At the HSE06 hybrid DFT level, LaNa2KI6 [R3] (+1.5% (0001) biaxial strain, out-of-plane dimension fixed) shows a calculated smallest valence-to-conduction band gap at the same k-point of 4.638 eV.
According to PET-OMat-S (machine-learned potential), ordered AlP0.75As0.25 [Pmm2] has a minimum optical phonon frequency ω_min at the Γ point (imaginary modes negative) of 97.78 cm^-1, an orientation-averaged phonon thermal conductivity at 300 K of 42.42 W/m-K and a mean phonon thermal conductivity κph at 300 K, excluding phonon-isotope scattering of 42.42 W/m-K.
According to GGA-PBEsol, In4Pd4BiSb3 [P-43m] has a formation enthalpy of -0.35 eV atom⁻¹.
According to r2SCAN meta-GGA, Li2SiS3 [Cc] (remark: without LO-TO splitting) has an ω_max(Γ) of 596 cm^-1.
According to r2SCAN meta-GGA, SnRuBa2O6 [P4/mmm] (remark: doubtful) has a total magnetic moment per atom of 0.20 μ_B/atom.
According to GW (G₀W₀@HSE06), Ag3AuSe2 [R-3c] has a calculated energy band gap of 0.99 eV. As measured, Ag3AuSe2 (I4132) has a band gap of 0.9 eV (powder, diffuse reflectance).
According to HSE12s+SOC, ordered PbGe1.5Si1.5 [Pm] has a calculated energy band gap of 0.00 eV.
At the HSE06 hybrid DFT level, LuOs2Al2B [P4/mmm] shows an average volume per atom of 15.6 Å3/atom.
At the r2SCAN+D3(BJ) level, AgNaF4 [I4/mcm] shows an average high-frequency dielectric constant of 2.716 and a mean long-wavelength refractive index of 1.648.
According to SevenNet-l3i5 (machine-learned potential), Zr3TiC [Pm-3m] has a minimum optical phonon frequency ω_min at the Γ point (imaginary modes negative) of 90.25 cm^-1.
At the HSE06 hybrid DFT level, NiY2Ge [Amm2] shows a calculated energy band gap of 0.00 eV.
According to GGA-PBEsol, ordered CaLaAgSe0.5S2.5 [Cm] (remark: without LO-TO splitting) has an ω_max(Γ) of 289 cm^-1.
According to rev-vdW-DF2, SnAuBa [Imm2] has an average volume per atom of 30.2 Å3/atom.
According to r2SCAN meta-GGA, CV2 [P-3m1] has a unit-cell parameter a of 2.877 Å, a c-axis lattice parameter of 4.502 Å, a theoretical density of 5.861 g/cm^3 and an average nearest-neighbor distance of 2.017 Å. In experiments on it, a = 2.9, c = 4.587 Å (Mo2C type) and the density is 5.75 g/cm³ (Mo2C type, x-ray).
According to PET-OMAD-S (machine-learned potential), RuB [P-6m2] (-1% biaxial strain in the (10-10) plane) has a minimum optical phonon frequency ω_min at the Γ point (imaginary modes negative) of 581.1 cm^-1.
According to r2SCAN meta-GGA, Ru2SrGeAs [I4mm] has an average volume per atom of 19.2 Å3/atom.
According to r2SCAN+D3(BJ), ordered NbS0.75Se1.25 [P3m1] (uniaxial strain ∥ [1-100]: -2.4%) has a theoretical density of 5.686 g/cm^3, an average nearest-neighbor distance of 2.518 Å, a minimum distance from Se to its nearest neighbors of 2.570 Å, a distance from Se to its farthest first-shell neighbor of 2.609 Å and an average transverse strain of 0.608 %.
According to SOGGA, Ag2Al [Cmcm] has a near-Fermi-level density of states (DOS, window half-width ≈ 0.4 eV) of 0.267 states/eV per atom.
According to r2SCAN meta-GGA, HfGe [Fm-3m] has a theoretical density of 10.55 g/cm^3, an average nearest-neighbor distance of 2.704 Å, a unit-cell parameter a of 5.408 Å and a mean distance between the germanium site and the 6 closest atoms of 2.704 Å.
According to DFT-LDA, alpha-bismuth(III) selenide (uniaxial strain ∥ [0001]: -1.5%) has an average volume per atom of 27.0 Å3/atom. Measurements on unstrained Bi2Se3 (R-3m) find a volume of 28.38 Å³/atom (diffraction).
According to GGA-PBEsol, VMoB4 [Immm] has a formation enthalpy of -0.57 eV atom⁻¹.
According to GGA-PBEsol, Al6PAs5 [P-4m2] (remark: doubtful: two programs disagree under PBEsol) has a c-axis lattice thermal conductivity at 300 K of 31.83 W/m-K.
According to GGA-PBEsol, In3Ti [I4/mmm] has a near-Fermi-level density of states (DOS, window half-width ≈ 0.2 eV) of 0.512 states/eV per atom, a mean Fermi speed of 4.382 10⁵ m/s, a G_VRH of 47.51 GPa, a VRH Young's modulus of 120.0 GPa, a C11 of 136.5 GPa and a C12 of 77.51 GPa.
According to HSE06 hybrid DFT, SrAl2O4 (strontium aluminate) [C2] has a calculated energy band gap of 5.91 eV. In experiments on SrAl2O4 (P21), the optical gap is 6.5 eV (onset of fundamental absorption in VUV spectra).